Calculated properties

SSeW, two-dimensional structure by r2SCAN (remark: without LO-TO splitting) -> ω$_{max}$(Γ) 419 cm-1
4H-ZnS [P63mc], -1.5% biaxial strain in the (0001) plane by PET-OMat-S (machine-learned potential) (remark: without LO-TO splitting) -> ω$_{max}$(Γ) 333 cm-1 [observed: unstrained ZnS (F-43m): highest zone-centre phonon = 278 cm⁻¹ (at 16 K, by Raman scattering)]